formula  space group  system  functional  remark  result  measured
Cd2Sc  P6/mmm  -  PET-MAD-S 1.6 (machine-learned potential)  -  lowest zone-center optical phonon frequency (negative if imaginary) 61.48 cm-1  -
Li4OCl2  I4/mmm  -  SevenNet-0 (machine-learned potential)  -  lowest zone-center optical phonon frequency (negative if imaginary) 42.54 cm-1  -
chalcopyrite CdSiAs2  I-42d  -1% biaxial strain in the (100) plane  HISS  -  lowest zone-center optical phonon frequency (negative if imaginary) 57.40 cm-1  -
TlGeI3  R-3  -  HSE06  -  lowest zone-center optical phonon frequency (negative if imaginary) 13.84 cm-1  -
Co2CuNb3  P-3m1  -  MACE-MPA-0 (machine-learned potential)  -  lowest zone-center optical phonon frequency (negative if imaginary) 74.93 cm-1  -
BaGeAs2O8  C2/m  +1% biaxial strain in the (001) plane, other dimensions held  SevenNet-l3i5+D3(BJ) (machine-learned potential)  -  lowest zone-center optical phonon frequency (negative if imaginary) 56.60 cm-1  -
MnO6SnSr2  I4/m  -  r2SCAN  -  lowest zone-center optical phonon frequency (negative if imaginary) 30.77 cm-1  -
AgInTe2  P-4m2  -  PBEsol  -  lowest zone-center optical phonon frequency (negative if imaginary) 30.95 cm-1; mean phonon thermal conductivity κph at a temperature of 300 K 3.000 W/m-K; average lattice thermal conductivity of the isotopically pure crystal at 300 K 3.016 W/m-K  AgInTe2 (I-42d): thermal conductivity = 2.05 W/(m K) (polycrystal, 295 K, laser flash)
GeMg2O4  Imma  at the lattice parameters of Mg2SiO4  r2SCAN  -  lowest zone-center optical phonon frequency (negative if imaginary) 164.2 cm-1  -
tetragonal zircon BiVO4  I41/amd  +1.6% uniaxial strain along [100], other dimensions held  r2SCAN  -  lowest zone-center optical phonon frequency (negative if imaginary) 36.10 cm-1  -
ordered Sn1.5Si1.5Pb  P3m1  (10-10) plane strained biaxially by -0.5%  PET-MAD-S 1.6+D3(BJ) (machine-learned potential)  -  lowest zone-center optical phonon frequency (negative if imaginary) 31.30 cm-1  -
Co2LiP2  I4/mmm  at the lattice parameters of MgCo2P2  SevenNet-l3i5 (machine-learned potential)  -  lowest zone-center optical phonon frequency (negative if imaginary) 203.2 cm-1  -
CdGeLi2Se2Te2  Fmm2  -  MACE-MPA-0 (machine-learned potential)  -  lowest zone-center optical phonon frequency (negative if imaginary) 41.38 cm-1  -
ordered Sc0.5Al0.5N  P4/nmm  at 3 GPa  PBEsol  -  lowest zone-center optical phonon frequency (negative if imaginary) 184.0 cm-1  -
Y2Br4ICl  Cm  -  HSE06+D3  -  lowest zone-center optical phonon frequency (negative if imaginary) 38.47 cm-1  -
Ba2CuGe6Ir  Amm2  -  r2SCAN  -  lowest zone-center optical phonon frequency (negative if imaginary) 74.67 cm-1  -
CsF5Sr2  I4/mmm  -  r2SCAN  -  lowest zone-center optical phonon frequency (negative if imaginary) -56.85 cm-1; direction-averaged optical dielectric constant 2.175; mean long-wavelength refractive index 1.475; extraordinary minus ordinary refractive index -0.022  -
MgO6Sr2Te  C2/m  -  PBEsol  -  lowest zone-center optical phonon frequency (negative if imaginary) 53.14 cm-1  -
CrNiO3  R-3  -  HSE06  -  lowest zone-center optical phonon frequency (negative if imaginary) -144.2 cm-1  -
BrClGe  C2/m  -  rVV10  doubtful: it relaxed to a cell whose proportions differ from the given one's by over 8%  lowest zone-center optical phonon frequency (negative if imaginary) 42.92 cm-1  -
NbPd2Zn3  P4mm  -  r2SCAN  -  lowest zone-center optical phonon frequency (negative if imaginary) 78.56 cm-1  -
Ba4GeP  P4/mmm  shear strain of +3.6% between the [110] and [001] directions  HSE06  -  lowest zone-center optical phonon frequency (negative if imaginary) 31.72 cm-1  -
C5Ta2W3  P-6m2  -  SevenNet-0 (machine-learned potential)  -  lowest zone-center optical phonon frequency (negative if imaginary) 53.79 cm-1  -
Cu2P2PbSr  P-3m1  at the lattice parameters of SrPbCu2As2  r2SCAN  -  lowest zone-center optical phonon frequency (negative if imaginary) 37.54 cm-1  -